Calculated properties

[vdW-DF-cx] CO2 (Pa-3): volume = 14.0 Å^3/atom [observed: volume 14.82 Å³/atom (150 K, diffraction)]
[HSE06] In3GaSb4 (I-42m), -1% uniaxial strain along [110]: calculated lowest direct bandgap = 0.308 eV
[r2SCAN] rhombohedral potassium lutetium sulfide (R-3m): calculated band-gap energy = 2.70 eV [observed: optical gap 4.03 eV (at room temperature, by photoluminescence excitation, on Eu-doped single-crystalline platelets)]
[PBEsol+DMFT] tetragonal Co5Pt2PdNi2 (P4/mmm): largest screened d-shell local moment in the paramagnetic phase = 1.551 μ_B, maximum instantaneous local moment of a d shell = 1.850 μ_B, QP mass enhancement = 3.753
[PBEsol] HfTiGe2O8 (C2/m), on the lattice of HfSnGe2O8: G_Hill = 110.4 GPa, modulus of elasticity (Hill average) = 276.1 GPa, Voigt-Reuss-Hill Poisson ratio ν_VRH = 0.251, aggregate compressional wave velocity V_P = 7.220 km/s, transverse elastic wave velocity in the polycrystal = 4.165 km/s
[r2SCAN] YCuPbS3 (P21/m): calculated lowest direct bandgap = 1.919 eV
[MACE-MPA-0 (machine-learned potential)] tetragonal SrLaRu2Ge2 (P4mm): volume = 22.9 Å^3/atom
[GFN1-xTB (tight binding)] tetragonal TiPt7 (I4/mmm), +0.5% biaxial strain parallel to (001): strain energy = 0.115 meV/atom, half-trace of the in-plane stress tensor (compression negative) = 0.667 GPa
[r2SCAN] HfCrNi6 (Pmm2), on the lattice of TaCrNi6: net magnetic moment μ = 0.00 μB per atom
[PBEsol] tetragonal BaYMn4P4 (P4/mmm), under an applied pressure of 1.5 GPa: density of states within about 0.2 eV of the Fermi energy = 0.764 states/eV per atom, near-E_F spin polarization = -29.20 %, largest atomic spin magnetic moment = 1.314 μ_B, magnetocrystalline anisotropy energy E_MCA (positive favors an easy axis) = 0.086 meV/atom, magnetocrystalline anisotropy energy density (positive for an easy axis) = 0.874 MJ/m³, orbital magnetic moment μ_L of the most magnetic species = 0.013 μ_B
[HSEsol] tetragonal Gd3HfO (P-4m2): density of states within about 0.4 eV of the Fermi energy = 0.650 states/eV per atom, largest atomic spin magnetic moment = 7.128 μ_B
[r2SCAN+rVV10] tetragonal HfIrFeB2 (I-4m2): volume = 11.2 Å^3/atom